{"compound": "zincblende CdTe", "system": "+2.4% isotropic strain within the (001) plane", "method": "PBE+D3(BJ)", "remark": "without LO-TO splitting", "highest phonon wavenumber at q = 0 (without LO–TO splitting) [1/cm]": 144, "expt.": "unstrained CdTe (F-43m): highest zone-centre phonon 141 cm⁻¹ (Raman scattering)"}
{"compound": "Lu2PtCoC2", "space_group": "Pmmm", "method": "MACE-MPA-0 (machine-learned potential)", "remark": "without LO-TO splitting", "highest phonon wavenumber at q = 0 (without LO–TO splitting) [1/cm]": 950}
{"compound": "Nb1 Se2", "system": "free-standing 2D crystal, isotropic in-plane strain of -2.4%", "method": "GGA-PBEsol", "remark": "without LO-TO splitting", "highest phonon wavenumber at q = 0 (without LO–TO splitting) [1/cm]": 306}
{"compound": "Al1 O4 P1", "space_group": "I-4", "system": "-1.2% axial strain in the [110] direction", "method": "GGA-PBEsol", "remark": "without LO-TO splitting", "highest phonon wavenumber at q = 0 (without LO–TO splitting) [1/cm]": 1091}
{"compound": "Ca1 Mg7 Sn4", "space_group": "P-43m", "method": "GGA-PBE", "remark": "without LO-TO splitting", "highest phonon wavenumber at q = 0 (without LO–TO splitting) [1/cm]": 264}
{"compound": "trigonal Te", "space_group": "P3_121", "system": "-2% isotropic strain within the (0001) plane", "method": "PBEsol+D3(BJ)", "remark": "without LO-TO splitting", "highest phonon wavenumber at q = 0 (without LO–TO splitting) [1/cm]": 119, "expt.": "unstrained Te (crystalline tellurium, P3121): highest zone-centre phonon 142 cm⁻¹ (Raman scattering)"}
{"compound": "wurtzite CdO", "method": "PET-OMat-S (machine-learned potential)", "remark": "without LO-TO splitting", "highest phonon wavenumber at q = 0 (without LO–TO splitting) [1/cm]": 428, "expt.": "CdO (rocksalt, Fm-3m): highest zone-centre phonon 262 cm⁻¹ (infrared measurements)"}
{"compound": "Ga3AlAsSb3", "space_group": "P3m1", "method": "MACE-MPA-0 (machine-learned potential)", "remark": "without LO-TO splitting", "highest phonon wavenumber at q = 0 (without LO–TO splitting) [1/cm]": 294}
{"compound": "Al1 Ti1", "space_group": "P-6m2", "system": "-2% isotropic strain within the (0001) plane", "method": "EAM (force field)", "remark": "without LO-TO splitting", "highest phonon wavenumber at q = 0 (without LO–TO splitting) [1/cm]": 285}
{"compound": "S2 Se1 Zn3", "space_group": "I-4m2", "method": "PBE+D4+U", "remark": "without LO-TO splitting", "highest phonon wavenumber at q = 0 (without LO–TO splitting) [1/cm]": 324}
{"compound": "Cr1 Ir3", "space_group": "Pm-3m", "method": "GGA-PBEsol", "remark": "without LO-TO splitting", "highest phonon wavenumber at q = 0 (without LO–TO splitting) [1/cm]": 187}
{"compound": "Hf1 O6 Sr2 Ti1", "space_group": "I4/m", "method": "GGA-PBE", "remark": "without LO-TO splitting", "highest phonon wavenumber at q = 0 (without LO–TO splitting) [1/cm]": 796}
{"compound": "InAlO3", "space_group": "P63/mmc", "method": "MACE-MPA-0+D3(BJ) (machine-learned potential)", "remark": "without LO-TO splitting", "highest phonon wavenumber at q = 0 (without LO–TO splitting) [1/cm]": 745}
{"compound": "MoP", "space_group": "P-6m2", "method": "r2SCAN meta-GGA", "remark": "without LO-TO splitting", "highest phonon wavenumber at q = 0 (without LO–TO splitting) [1/cm]": 409, "expt.": "highest zone-centre phonon 409 cm⁻¹ (single crystal, Raman at room temperature)"}
{"compound": "AgScPBr", "space_group": "R3m", "method": "MACE-MPA-0 (machine-learned potential)", "remark": "without LO-TO splitting", "highest phonon wavenumber at q = 0 (without LO–TO splitting) [1/cm]": 279}
{"compound": "Pt2ZnSn", "space_group": "F-43m", "system": "at 4 GPa", "method": "PET-OMAD-S (machine-learned potential)", "remark": "without LO-TO splitting", "highest phonon wavenumber at q = 0 (without LO–TO splitting) [1/cm]": 172}
{"compound": "ordered Sn0.4Ge0.6S", "space_group": "C2/m", "method": "PET-OMat-S (machine-learned potential)", "remark": "without LO-TO splitting", "highest phonon wavenumber at q = 0 (without LO–TO splitting) [1/cm]": 226}
{"compound": "MoSSe", "system": "sheet, +2% biaxial strain in its plane", "method": "GGA-PBEsol", "remark": "without LO-TO splitting", "highest phonon wavenumber at q = 0 (without LO–TO splitting) [1/cm]": 433}
{"compound": "NiPS3", "system": "sheet", "method": "r2SCAN meta-GGA", "remark": "doubtful; without LO-TO splitting", "highest phonon wavenumber at q = 0 (without LO–TO splitting) [1/cm]": 554}
{"compound": "Ge11 Pb5", "space_group": "P3m1", "method": "DFT-LDA", "remark": "without LO-TO splitting", "highest phonon wavenumber at q = 0 (without LO–TO splitting) [1/cm]": 256}
{"compound": "B2 N1 P1", "space_group": "P-6m2", "method": "optB88-vdW", "remark": "without LO-TO splitting", "highest phonon wavenumber at q = 0 (without LO–TO splitting) [1/cm]": 1330}
{"compound": "Ge1 Pd3 Si3 Zr1", "space_group": "Pm", "method": "PET-MAD-S 1.6 (machine-learned potential)", "remark": "without LO-TO splitting", "highest phonon wavenumber at q = 0 (without LO–TO splitting) [1/cm]": 343}
{"compound": "Li2 Nb1 O6 Sb1", "space_group": "P4/m", "method": "GGA-PBEsol", "remark": "without LO-TO splitting", "highest phonon wavenumber at q = 0 (without LO–TO splitting) [1/cm]": 836}
{"compound": "Bi1 Sb1 Se1 Te2", "system": "free-standing 2D crystal, isotropic in-plane strain of +2%", "method": "GGA-PBE", "remark": "without LO-TO splitting", "highest phonon wavenumber at q = 0 (without LO–TO splitting) [1/cm]": 160}